PbHCl (P4/nmm), in the unit cell of PbFCl; r2SCAN meta-GGA; ⟨dNN⟩: 2.670 Å; average distance from the H site to its 4 nearest neighbors: 2.448 Å
γ-MoC (P-6m2), uniaxial strain ε = +1.5% along [11-20]; DFT (PBEsol); ρ(300 K): 8 μΩ·cm; vs measured: unstrained MoC (fcc, Fm-3m): resistivity 49 μΩ cm
SnO2 (I-42d); r2SCAN meta-GGA; formation energy from the elements: -1.4 eV/atom; vs measured: SnO2 (rutile, P42/mnm): formation enthalpy -138.8 kcal/mol
NiRhAl2 (P4/mmm); revPBE; lowest optical phonon frequency at Γ (imaginary shown as negative): 156.3 1/cm
cubic NbC, uniaxial strain ε = +2.4% along [110]; DFT (PBEsol); average volume per atom: 11 A^3/atom; vs measured: unstrained NbC (Fm-3m): volume 11.16 Å³/atom (diffraction)
hexagonal La2O3 (P-3m1), at 7.5 GPa; DFT (PBEsol); cell length a: 3.869 Å; unit cell dimension c: 5.802 Å; crystal density: 7.192 g/cm³; ⟨dNN⟩: 2.385 Å; shortest bond length from La to its first coordination sphere: 2.323 Å; first-shell La bond distance (max.): 2.634 Å; vs measured: La2O3 (P-3m1 lanthanum oxide): a = 3.937, c = 6.132 Å (powder XRD); La2O3 (hexagonal, P-3m1) at ambient pressure: density 6.51 g/cm³ (X-ray)
Zr2CN (P4/nmm), 2/2 SL; DFT (PBEsol); near-Fermi-level density of states (DOS, window half-width ≈ 0.4 eV): 0.222 states/eV per atom
B2 MgTl; DFT (PBEsol); near-Fermi-level density of states (DOS, window half-width ≈ 0.2 eV): 0.376 states/eV per atom; Fermi velocity averaged over the Fermi surface: 13.22 10⁵ m/s; arithmetic mean of the Voigt and Reuss shear moduli: 6.04 GPa; modulus of elasticity (Hill average): 17.25 GPa; stiffness matrix element C11: 43.68 GPa; stiffness matrix element C12: 37.76 GPa
fluorite-type NbH2; DFT (PBEsol); near-Fermi-level density of states (DOS, window half-width ≈ 0.2 eV): 0.321 states/eV per atom; Fermi velocity averaged over the Fermi surface: 5.572 10⁵ m/s; directionally averaged bare plasma frequency: 6.039 eV; ρ × λ (directional average): 8.060 10⁻¹⁶ Ω m²
Hf2ZrTiN4 (P4mm); WC; calculated energy band gap: 0.0 eV
AuCu3-type YIn3 (Pm-3m), under biaxial strain of -3% in the (001) plane; r2SCAN meta-GGA; near-Fermi-level density of states (DOS, window half-width ≈ 0.2 eV): 0.450 states/eV per atom; directionally averaged bare plasma frequency: 6.444 eV; ab-plane unscreened plasma frequency: 6.673 eV; Drude plasma energy ħω_p along the c axis: 5.962 eV; ρ × λ (directional average): 11.64 10⁻¹⁶ Ω m²; product of resistivity and electron mean free path in the ab plane: 10.77 10⁻¹⁶ Ω m²
KNa2Sb (Fm-3m), at 1.5 GPa; DFT-LDA; average volume per atom: 25 A^3/atom
GaAs, uniaxial strain ε = -2.4% along [110]; DFT-LDA (remark: without LO-TO splitting); ω_max(Γ): 279 1/cm; vs measured: unstrained GaAs (F-43m): highest zone-centre phonon 269 cm⁻¹ (far-infrared ellipsometry)
hcp Cd, uniaxial strain ε = +0.8% along [0001]; DFT (PBEsol); product of resistivity and electron mean free path in the ab plane: 12.27 10⁻¹⁶ Ω m²; c-axis resistivity–mean free path product: 11.72 10⁻¹⁶ Ω m²
rock-salt LiCl (Fm-3m); DFT (PBEsol); calculated energy band gap: 6.4 eV; vs measured: band gap 9.5 eV (NaCl structure, approximate value)
RbO2 (I4/mmm); MACE-MPA-0 (machine-learned potential); stiffness matrix element C44: 4.12 GPa; Poisson's ratio from the Hill-averaged bulk and shear moduli: 0.309